formula  space group  system  experiment  functional  result
H6 Li1 Na2 Rh1  P-3m1  (0001)-plane biaxial strain: -1.6%  -  HSE06  a 5.122 Å; c lattice constant 4.961 Å; crystal density 2.385 g/cc; average nearest-neighbor distance 1.834 Å; distance from sodium to the closest atom in its first coordination shell 2.376 Å; maximum distance from Na to its first-shell neighbors 2.578 Å
SnGe3  P3m1  -3% uniaxial strain along [11-20]  -  r2SCAN  a 4.157 Å; c lattice constant 6.906 Å; crystal density 5.516 g/cc; average nearest-neighbor distance 2.500 Å; distance from tin to the closest atom in its first coordination shell 2.574 Å; maximum distance from Sn to its first-shell neighbors 2.656 Å
Co2 Ge1 La1 Si1  I4mm  -  -  r2SCAN  a 3.980 Å; c lattice constant 10.42 Å; crystal density 7.192 g/cc; average nearest-neighbor distance 2.456 Å
ScZrRuFe  F-43m  -  -  r2SCAN  a 6.359 Å; crystal density 7.572 g/cc; average nearest-neighbor distance 2.753 Å
Zr2Al  Amm2  -  Zr2Al (phase not stated): density = 5.654 g/cm³ (X-ray density)  r2SCAN  a 4.783 Å; lattice constant b 9.575 Å; c lattice constant 5.532 Å; crystal density 5.490 g/cc; average nearest-neighbor distance 2.989 Å; mean interatomic distance between zirconium and its 12 nearest neighbouring atoms 3.137 Å
Al5 Ta1 Ti2  I4/mmm  -  -  r2SCAN  a 3.930 Å; c lattice constant 16.37 Å; crystal density 5.405 g/cc; average nearest-neighbor distance 2.761 Å
Rh3P2  P-4m2  -  -  r2SCAN  a 3.345 Å; c lattice constant 6.204 Å; crystal density 8.867 g/cc; average nearest-neighbor distance 2.316 Å
Na2InBiI6  R3  -  -  HSE06  a 8.126 Å; c lattice constant 22.41 Å; crystal density 4.396 g/cc; average nearest-neighbor distance 3.152 Å
Ir1 Na1 Te2  P63/mmc  -  -  HSE06  a 4.024 Å; c lattice constant 14.82 Å; crystal density 7.520 g/cc; average nearest-neighbor distance 2.836 Å; distance from sodium to the closest atom in its first coordination shell 3.329 Å; maximum distance from Na to its first-shell neighbors 3.329 Å
Li2 Nb1 O6 Ta1  Amm2  (001)-plane biaxial strain: -0.5%  -  r2SCAN  a 5.617 Å; lattice constant b 6.529 Å; c lattice constant 7.590 Å; crystal density 4.578 g/cc; average nearest-neighbor distance 1.895 Å; distance from tantalum to the closest atom in its first coordination shell 1.785 Å
Al1 As2 In5 P4  P3m1  -  -  r2SCAN  a 4.163 Å; c lattice constant 20.55 Å; crystal density 4.710 g/cc; average nearest-neighbor distance 2.526 Å
YMn2Ga2C  P4/mmm  -  -  r2SCAN  a 4.024 Å; c lattice constant 5.541 Å; crystal density 6.482 g/cc; average nearest-neighbor distance 2.279 Å; distance from yttrium to the closest atom in its first coordination shell 2.770 Å; maximum distance from Y to its first-shell neighbors 3.424 Å
Al4 Ga1 P4 Sb1  R3m  -  -  r2SCAN  a 3.963 Å; c lattice constant 48.75 Å; crystal density 3.181 g/cc; average nearest-neighbor distance 2.393 Å
chalcopyrite-type CuPN2  -  +0.8% uniaxial deformation along [001]  unstrained CuPN2 (I-42d): a = 4.503, c = 7.616 Å (powder X-ray diffraction)  r2SCAN  a 4.447 Å; c lattice constant 7.732 Å; crystal density 5.323 g/cc; average nearest-neighbor distance 1.758 Å; distance from nitrogen to the closest atom in its first coordination shell 1.645 Å; maximum distance from N to its first-shell neighbors 1.645 Å
Ba3 In2 O6  I4/mmm  -  a = 4.192, c = 21.689 Å (diffraction)  r2SCAN  a 4.203 Å; c lattice constant 21.65 Å; crystal density 6.406 g/cc; average nearest-neighbor distance 2.253 Å
CeZrPd2Sb2  C2/m  -3% uniaxial strain along [11-20]  -  PBEsol  a 7.985 Å; lattice constant b 4.419 Å; c lattice constant 7.136 Å; crystal density 9.073 g/cc; average nearest-neighbor distance 2.772 Å; distance from palladium to the closest atom in its first coordination shell 2.651 Å